Simulation summary

Ca2Pd2Zn [Immm]; PBE; total magnetic moment per atom: 0.00 Bohr magnetons per atom
pyrochlore gadolinium titanate; r2SCAN+U; total magnetic moment per atom: 0.00 Bohr magnetons per atom
NaVAs [P4/nmm]; r2SCAN+rVV10; total magnetic moment per atom: 0.00 Bohr magnetons per atom
Ti6Mn7H2 [C2/m]; r2SCAN; total magnetic moment per atom: 0.36 Bohr magnetons per atom
TaCBr [No. 156]; r2SCAN+rVV10; total magnetic moment per atom: 0.00 Bohr magnetons per atom
Cs2Pd2CrS4 [Cmcm]; PBE; total magnetic moment per atom: 0.00 Bohr magnetons per atom
Sr₂LaTa₃O₁₁ [No. 71]; HSE06; total magnetic moment per atom: 0.00 Bohr magnetons per atom
Li₂CoO₂(O₂) [No. 164]; r2SCAN+U; total magnetic moment per atom: 0.14 Bohr magnetons per atom
GaSBr [No. 29]; PBE; total magnetic moment per atom: 0.00 Bohr magnetons per atom
CaCo₂RhB₂ [No. 65]; r2SCAN; total magnetic moment per atom: 0.00 Bohr magnetons per atom
CrNiP [No. 189]; r2SCAN; total magnetic moment per atom: 1.01 Bohr magnetons per atom [experiment: CrNiP (Pnma): net moment = 0.272 μB/atom (with 9.7% by weight of a second CrNiP phase, at 4.2 K, from an Arrott plot of magnetisation, on a polycrystal)]
ErBi2O4Br [P4/mmm]; r2SCAN+rVV10 (remark: 4f moments left out); total magnetic moment per atom: 0.00 Bohr magnetons per atom
LuBiSe3 [Cmc21]; vdW-DF3-opt2; total magnetic moment per atom: 0.00 Bohr magnetons per atom
Li₂CoF₄ [No. 2]; r2SCAN (remark: the magnetic order is undecided); total magnetic moment per atom: 0.26 Bohr magnetons per atom
LiSrVS₄ [No. 82]; PBE; total magnetic moment per atom: 0.00 Bohr magnetons per atom
NiCoO₂ [No. 166]; PBE; total magnetic moment per atom: 0.00 Bohr magnetons per atom
CaNi2Zn3 [P6/mmm]; PBE; total magnetic moment per atom: 0.00 Bohr magnetons per atom
Cs2Ti2As2O [C2/m]; r2SCAN (remark: the magnetic order is undecided); total magnetic moment per atom: 0.00 Bohr magnetons per atom
Li₃CrMnP₂ [No. 49]; r2SCAN; total magnetic moment per atom: 0.00 Bohr magnetons per atom
α-vanadia [No. 59]; r2SCAN+rVV10; total magnetic moment per atom: 0.00 Bohr magnetons per atom
ScNi₂Be₃ [No. 191]; r2SCAN; total magnetic moment per atom: 0.05 Bohr magnetons per atom
TeO₃ (tellurium(VI) oxide) [No. 155]; PBE; total magnetic moment per atom: 0.00 Bohr magnetons per atom
Ba₂HfOF₆ [No. 15]; r2SCAN; total magnetic moment per atom: 0.00 Bohr magnetons per atom
MnB₃ [No. 12]; r2SCAN; total magnetic moment per atom: 0.00 Bohr magnetons per atom